Simulation summary

1. (100) CaRhGa3 surface in I4mm, no. 107, 12.6 Å film: LDA (remark: doubtful: the cell's symmetry or starting geometry may have kept it from a lower structure) electron work function 3.9 eV
2. ScRu4Sn6 in I-42m: PBEsol C33 216.4 GPa, C44 57.90 GPa, Poisson's ratio (Voigt–Reuss–Hill average) 0.315, polycrystalline longitudinal elastic wave velocity vl 4.946 km/s, transverse wave speed cT in a polycrystalline solid 2.569 km/s, θD^el 313.4 K
3. cadmium oxide, (110) thin film, about 11 Å thick: PBEsol ionisation energy 4.9 eV
4. (010) gallium niobate surface in P2/c, no. 13, 5.6 Å film: PBEsol (remark: doubtful: the cells may differ in a second way, such as a distortion that only some of them made, so their differences needn't come from the stated change) ionisation energy 7.5 eV
5. Pt4Sn3GeSe4 in P1: PET-OMat-S (machine-learned potential) bulk modulus B0 105 GPa
6. Rh2CoSe6, (100) thin film, about 9 Å thick (on the ordered crystal's own axes), with S for the outermost Se: HSE06 computed electronic band gap 0.0 eV
7. WPt6In in P4/mmm, no. 123, neutral In-on-Pt antisite (next to 4 In and 8 Pt), 32-atom cell, from the pure elements: SG4 (remark: doubtful: it includes the strain energy of another functional's geometry) defect formation enthalpy ΔHf 0.8 eV
8. vacancy-ordered double perovskite Cs2TeBr6 in Fm-3m: DD-r²SCANH computed widest DOS gap near the Fermi level EF 3.850 eV, computed E_gap (HOMO-LUMO) 3.850 eV; vs lab value: optical gap 2.2 eV (optical)
9. (001) potassium hexafluoroarsenate surface in C2/m, no. 12, 12.6 Å film: HISS conduction band minimum below the vacuum level 2.7 eV
10. YPd2Si in P63/mmc, (10-10) surface, 3.7 Å film: r²SCAN+rVV10 mean density of states in a window of roughly ±0.2 eV centred on EF 0.567 states/eV per atom
11. Au5Ag4 in I4/mmm, no. 139, neutral Ag vacancy, 27-atom cell, Au-rich: r²SCAN+SOC defect formation enthalpy ΔHf 0.5 eV
12. (110) rock-salt gallium nitride surface in Fm-3m, no. 225, 10.5 Å film: r2SCAN ionisation energy 4.9 eV; vs lab value: GaN (P63mc): ionisation energy 7.5 eV (p-type; sum of electron affinity and band gap)
13. (010) SiGe2N4 surface in P21/m, no. 11, 6.0 Å film: optB86b-vdW ionisation energy 6.3 eV
14. Al3PAsSb in P3m1, no. 156, neutral As vacancy (site 1 of 2), 48-atom cell, from the pure elements: PET-OMat-S+D3(BJ) (machine-learned potential) defect formation enthalpy ΔHf 3.8 eV
15. YTi2Co3 in P4/mmm, no. 123: r²SCAN+rVV10 mean density of states in a window of roughly ±0.2 eV centred on EF 0.761 states/eV per atom
16. stannite copper cadmium tin sulfide in I-42m, no. 121, vanadium-on-Sn substitution, 1 in 4: HSE06 computed widest DOS gap near the Fermi level EF 1.142 eV, computed E_gap (HOMO-LUMO) 1.142 eV, total spin moment ms of the cell 1 μ_B, largest single-site spin moment (m_max) 1.243 μ_B; vs lab value: undoped Cu2CdSnS4 (tetragonal, I-42m): band gap 1.38 eV
17. Sr3Mg3Ga8 in C2/m, no. 12: r2SCAN cell parameter a 14.52 angstrom, cell parameter along the b axis 10.02 angstrom, cell length c 4.473 angstrom
18. Ce2YCd9 in Immm, no. 71: SCAN+rVV10 magnetic moment 0.2 Bohr magnetons per atom
19. NaO2Br in P21/c: HSE06 computed electronic band gap 3.8 eV
20. YCd2SbO6 in R3, P substituting for Sb, 1 in 4: r2SCAN computed widest DOS gap near the Fermi level EF 2.320 eV, computed E_gap (HOMO-LUMO) 2.320 eV
21. RbKSe5 in Cm, no. 8: LDA (remark: doubtful: it includes the strain energy of another functional's geometry) heat of formation -0.6 eV per atom
22. (11-20) V2SiN2S2 surface in P-6m2, no. 187, 6.0 Å film: LDA (remark: doubtful: it includes the strain energy of another functional's geometry) specific surface energy 2.1 J m-2
23. (11-20) YRh2PdGa4 surface in R-3m, no. 166, 8.4 Å film: HSE06 (remark: doubtful: it includes the strain energy of another functional's geometry) specific surface energy 1.4 J m-2
24. (110) Co2PtNi2 surface in I4/mmm, no. 139, 5.5 Å film: HSE06 computed electronic band gap 0.0 eV
25. LuCuIn in P31m, Sc substituting for Lu, 1 in 9: r²SCAN+rVV10 (remark: doubtful: it includes the strain energy of another functional's geometry) substitution energy 0.1 eV
26. Sc3NiGa3Si2 in P31m, no. 157, neutral Ga vacancy, 27-atom cell, from the pure elements: LDA (remark: doubtful: it includes the strain energy of another functional's geometry) defect formation enthalpy ΔHf 1.7 eV
27. (010) ordered Hg0.5Zn0.5S surface in Cm, no. 8, 7.9 Å film: HISS computed lowest direct bandgap 2.742 eV
28. HfTiSe2Te2 in P3m1, no. 156: r²SCAN+D3(BJ) mean density of states in a window of roughly ±0.4 eV centred on EF 0.366 states/eV per atom
29. Rh5AgIn4 in P4/mmm, no. 123: r²SCAN+rVV10 heat of formation -0.4 eV per atom
30. Ga3NPSb in Cm, no. 8: r²SCAN+SOC computed electronic band gap 0.0 eV
31. (11-20) CaLaAsSe surface in R3m, no. 160, 8.6 Å film: HISS computed electronic band gap 1.7 eV
32. (110) Ti3InAl2 surface in P4/mmm, no. 123, 8.1 Å film: r2SCAN average nearest-neighbor distance 2.800 angstrom, z_max − z_min of the slab's atomic positions 6.609 angstrom, shortest interatomic distance d_min 2.739 angstrom